LiBiO3 (lithium bismuthate) (No. 161) by PBEsol → average volume per atom 11.6 A^3/atom
Mn2Fe2Ta2O9 (No. 165) by PBE+U → formation enthalpy -2.53 eV/atom
Zn6SeTe5 (No. 156), -2% uniaxial strain along [1-100] by r²SCAN → me* 0.17 m₀
Fe2RhCo (No. 65), +0.5% biaxial strain in the (100) plane by PBEsol → unit cell dimension a 5.693 Å, unit cell dimension b 11.72 Å, c-axis length 2.881 Å, ρ 9.455 g/cc, ⟨dNN⟩ 2.470 Å, smallest first-neighbour distance of rhodium 2.531 Å
Sc2O3 (scandium oxide) (No. 160), -2.4% uniaxial strain along [11-20] by PBE → average volume per atom 12.5 A^3/atom [observed: unstrained Sc2O3 (Ia-3): volume = 11.89 Å³/atom (296 K, diffraction)]
Sn2SeTe (No. 99) by LDA → average volume per atom 26.0 A^3/atom
In3AlN4 (No. 6) by GW (G0W0 from PBEsol) → calculated Eg (direct) 0.942 eV
AuBSi (No. 194) by MACE-MPA-0 (machine-learned potential) (remark: doubtful: it relaxed to a cell whose proportions differ from the given one's by over 8%) → formation enthalpy 0.45 eV/atom
MoCo2 (Fd-3m) by PET-OMat-S (machine-learned potential) → modulus of rigidity (Hill average) 125.0 GPa, Hill Young's modulus EH 310.2 GPa, elastic stiffness coefficient c11 363.8 GPa, elastic stiffness coefficient c12 117.2 GPa, elastic stiffness coefficient c44 126.2 GPa
Ti3MoAl8 (No. 44), -1.5% biaxial strain in the (001) plane by PBE → electronic density of states near the Fermi level (within about 0.4 eV) 0.531 states/eV per atom
TaOs2Al (No. 225), on the lattice of VOs2Al by PBEsol → electronic density of states near the Fermi level (within about 0.2 eV) 0.069 states/eV per atom
LaAl3O6 (No. 146) by GW (G0W0 from PBE) → calculated Eg (direct) 6.592 eV
WTe2 (tungsten ditelluride), 2D slab, -1% biaxial strain in its plane by HSEsol (remark: doubtful: the step to a band edge, which was taken from another method's bands, may not hold here) → calculated band-gap energy 1.71 eV
Ta2VO6 (No. 136) by PBE → total magnetic moment per atom 0.33 μB per atom
Ga2NP (No. 156) by vdW-DF (remark: without LO-TO splitting) → highest optical phonon frequency at Γ 517 cm⁻¹
Sc2GaN3 (C2/m) by PET-MAD-S 1.6 (machine-learned potential) → formation enthalpy -1.51 eV/atom